{"formula": "ZrCoNiZn", "sg": "F-43m", "case": "+1% uniaxial strain along [111]", "xc": "GGA-PBEsol", "volume per atom [Å^3/atom]": 13.4}
{"formula": "hexagonal B₂Nb", "case": "+1.6% equibiaxial strain in (101̄0)", "xc": "PBEsol+SOC", "N(E) within ~0.2 eV of EF [states/eV per atom]": 0.350, "mean Fermi velocity ⟨vF⟩ [10⁵ m/s]": 8.044, "E(ε) − E(0) [meV per atom]": 9.175, "mean in-plane stress σ∥ (positive = tensile) [GPa]": 9.857}
{"formula": "CoNbPd", "sg": "Imm2", "xc": "PET-OMat-S (machine-learned potential)", "remark": "doubtful", "highest zone-center phonon frequency of the computed cell [cm-1]": 215.6}
{"formula": "AgIrS2", "sg": "R3m", "xc": "r²SCAN", "volume per atom [Å^3/atom]": 17.6}
{"formula": "Hf₃S₃Se₂Te", "sg": "P3m1", "case": "(0001) plane strained biaxially by +2.25%, remaining dimensions unchanged", "xc": "DFT-LDA", "N(E) within ~0.2 eV of EF [states/eV per atom]": 0.193, "E(ε) − E(0) [meV per atom]": 8.690, "mean in-plane stress σ∥ (positive = tensile) [GPa]": 2.971}
{"formula": "LiInZrSe3", "sg": "P21/m", "xc": "GGA-PBEsol", "volume per atom [Å^3/atom]": 23.8}
{"formula": "CaSi₃Zn₄", "sg": "P4/mmm", "xc": "GGA-PBEsol", "bulk elastic modulus [GPa]": 80}
{"formula": "magnesite (CMgO₃)", "case": "-4.5% [11̄00] uniaxial strain, lateral dimensions fixed", "xc": "GGA-PBEsol", "E(ε) − E(0) [meV per atom]": 17.62, "σ_uniaxial (tensile > 0) [GPa]": -13.56}
{"formula": "HfNi₂Si₂", "sg": "I4/mmm", "xc": "DFT-LDA", "lowest zone-centre optic mode frequency (negative when imaginary) [cm-1]": 143.6}
{"formula": "monoclinic O₃Y₂", "sg": "C2/m", "xc": "SOGGA", "volume per atom [Å^3/atom]": 13.4, "experiment": "O3Y2 (Ia-3): volume 14.89 Å³/atom (diffraction)"}
{"formula": "AuBiO2", "sg": "C2/m", "xc": "MACE-MPA-0 (machine-learned potential)", "volume per atom [Å^3/atom]": 18.5}
{"formula": "Ag₂CuW", "sg": "P4/mmm", "xc": "GGA-PBEsol", "N(E) within ~0.2 eV of EF [states/eV per atom]": 0.585, "Hill shear modulus [GPa]": 55.03, "E_VRH [GPa]": 149.6, "C11 [GPa]": 320.9, "C12 [GPa]": 101.2, "C13 [GPa]": 140.4}
{"formula": "HfZrMoN3", "sg": "P-6m2", "xc": "vdW-DF3-opt1", "remark": "doubtful: it includes the strain energy of another functional's geometry", "formation energy [eV atom⁻¹]": -1.39}
{"formula": "CdCu₂S₄Si", "sg": "Pmn2₁", "case": "+1.5% uniaxial deformation along [010]", "xc": "HSE", "computed Eg [eV]": 2.36, "experiment": "unstrained CdCu2S4Si (Pmn21): band gap 2.52 eV (powder, UV/Vis/NIR diffuse reflectance)"}
{"formula": "wurtzite-derived Mg₂N₃P", "xc": "sX-LDA", "computed Eg [eV]": 4.56, "experiment": "band gap 5.3 eV (powder, N K-edge X-ray emission and absorption spectroscopy)"}
{"formula": "Y6MoO12", "sg": "R-3", "case": "+1.5% shear strain between [11-20] and [1-100]", "xc": "GGA-PBEsol", "E(ε) − E(0) [meV per atom]": 0.548, "shear component of the stress tensor [GPa]": 0.886}